Calculated properties

1. Ga2GeS (I-42d), (110) surface, 15.8 Å film: HSEsol calculated smallest direct gap 1.606 eV
2. ordered Cd$_{0.6}$Hg$_{0.4}$S$_{0.2}$Te$_{0.8}$(11$\bar{2}$0) slab (R3m, rhombohedral), slab thickness = 9.0 Å: HSE calculated smallest direct gap 1.807 eV
3. Mo$_{3}$S$_{2}$Se$_{4}$ (Cm, monoclinic), free-standing 2D crystal, 1 layer thick: HSE06+D3(BJ) calculated smallest direct gap 1.992 eV, hole mass (harmonic mean over directions) 0.532 m_e
4. LaZnPO(101) slab (P4/nmm, tetragonal), slab thickness = 10.9 Å: HSEsol+SOC calculated smallest direct gap 1.788 eV [measured: bulk LaZnPO (P4/nmm): band gap = 1.5 eV (approximate)]
5. BeZn3Se4 (R3m), (11-20) surface, 3.9 Å film: HSE calculated smallest direct gap 3.743 eV
6. ordered Mg$_{0.4}$Cd$_{0.2}$Zn$_{0.4}$Se(100) slab (I$\bar{4}$m2, tetragonal), slab thickness = 8.2 Å: r²SCAN-L calculated smallest direct gap 2.153 eV
7. ZnGeN$_{2}$(110) slab (I$\bar{4}$2d, tetragonal), slab thickness = 9.6 Å: GGA-PBEsol calculated smallest direct gap 1.439 eV [measured: bulk ZnGeN2 (Pna21): band gap = 3.2 eV (powder, diffuse reflectance at room temperature)]
8. AgBi$_{2}$Se$_{3}$Cl (P2$_{1}$/m, monoclinic): HSE calculated smallest direct gap 1.618 eV
9. Mg3SnSe4 (I-42m): HSE calculated smallest direct gap 2.366 eV, hole mass (harmonic mean over directions) 0.698 m_e
10. CsBr(11$\bar{2}$0) slab (P6$_{3}$/mmc, hexagonal), slab thickness = 12.4 Å: r²SCAN calculated smallest direct gap 4.315 eV [measured: bulk CsBr (Pm-3m): band gap = 7.5 eV (mean value)]
11. HgBr$_{2}$ (P$\bar{3}$m1, trigonal), free-standing 2D crystal, 1 layer thick: r²SCAN+rVV10 calculated smallest direct gap 2.519 eV [measured: bulk HgBr2 (Cmc21): band gap = 3.3 eV]
12. BaMgY2O5 (Immm): HSE calculated smallest direct gap 4.511 eV
13. BaAuSbTe$_{3}$(010) slab (P2$_{1}$/m, monoclinic), slab thickness = 8.9 Å: HSE calculated smallest direct gap 1.309 eV
14. ZrP2O6F2 (P-3m1), sheet, 2 layers: DFT-LDA calculated smallest direct gap 4.240 eV
15. Hf$_{4}$SnS$_{10}$ (C2/m, monoclinic), free-standing 2D crystal, 2-layer stack: HSE06+D3 calculated smallest direct gap 2.212 eV
16. Li$_{2}$SeI$_{6}$ (R$\bar{3}$, rhombohedral), free-standing 2D crystal, 1 layer thick: HISS+SOC calculated smallest direct gap 2.539 eV
17. SrLaAgSe$_{3}$ (P2$_{1}$/m, monoclinic): WC calculated smallest direct gap 1.183 eV
18. ordered In$_{0.4}$Ga$_{0.4}$Al$_{0.2}$As(100) slab (I$\bar{4}$m2, tetragonal), slab thickness = 8.2 Å: HSE12s+SOC calculated smallest direct gap 1.725 eV
19. orthorhombic LaYO3 (Pnma): OFR2 calculated smallest direct gap 4.566 eV
20. Li$_{4}$OBr$_{2}$(100) slab (I4/mmm, tetragonal), slab thickness = 5.8 Å: HSE12s calculated smallest direct gap 4.879 eV
21. ordered CuIn$_{0.5}$Al$_{0.5}$Se$_{2}$(100) slab (I$\bar{4}$2m, tetragonal), slab thickness = 8.5 Å: vdW-DF2 calculated smallest direct gap 0.647 eV
22. RbSr$_{2}$TaO$_{5}$(010) slab (Immm, orthorhombic), slab thickness = 9.4 Å: HSE calculated smallest direct gap 2.578 eV
23. ScAlO$_{3}$(010) slab (P2$_{1}$/m, monoclinic), slab thickness = 11.3 Å: r²SCAN+rVV10 calculated smallest direct gap 4.285 eV
24. InAlP2 (I-42d), (110) surface, 6.0 Å film: r²SCAN calculated smallest direct gap 1.028 eV [measured: In0.5Al0.5P (zincblende random alloy, F-43m): smallest direct gap = 2.6 eV (film, low-temperature optical absorption)]